Formula; Symmetry; experimental value; Method; Remark; Result
AlInO3; #33; -; HSE06 hybrid DFT; -; "calculated lowest direct bandgap 4.22 eV; calculated density 5.60 g/cm3; energy relative to competing phases 71 meV atom⁻¹"
Se2S7; P31; -; HSE06 hybrid DFT; -; calculated lowest direct bandgap 3.12 eV
PtNiP4; #33; -; HSE06 hybrid DFT; -; "calculated lowest direct bandgap 1.01 eV; calculated electronic band gap Eg with SOC included 0.82 eV"
Sn2ZnCdO6; #148; -; HSE06 hybrid DFT; -; "calculated lowest direct bandgap 3.11 eV; calculated electronic band gap Eg with SOC included 3.05 eV"
SrNdGaO4; P4/nmm; -; HSE06 hybrid DFT; 4f levels left out; "calculated lowest direct bandgap 3.33 eV; calculated electronic band gap Eg with SOC included 3.12 eV"
BaTa2O11P2; #155; -; r2SCAN meta-GGA; -; calculated lowest direct bandgap 3.99 eV
MoZnO4; #12; MoZnO4 (wolframite, P2/c): band gap = 3.22 eV; HSE06 hybrid DFT; -; calculated lowest direct bandgap 5.03 eV
zircon-type CrYO4; -; -; HSE06 hybrid DFT; -; "calculated lowest direct bandgap 2.33 eV; calculated density 4.33 g/cm3; energy relative to competing phases -14 meV atom⁻¹"
Cu2AsPS4; Pmn21; -; HSE06 hybrid DFT; -; calculated lowest direct bandgap 1.01 eV
MgCs4Cl6; #167; -; HSE06 hybrid DFT; -; calculated lowest direct bandgap 6.06 eV
SnBe3Hg4Te8; #81; -; HSE06 hybrid DFT; -; "calculated lowest direct bandgap 1.07 eV; calculated electronic band gap Eg with SOC included 0.47 eV"
MoO3; #182; MoO3 (orthorhombic alpha-MoO3, Pnma): smallest direct gap = 3.2 eV (nanostructure, diffuse reflectance spectroscopy); HSE06 hybrid DFT; -; calculated lowest direct bandgap 2.47 eV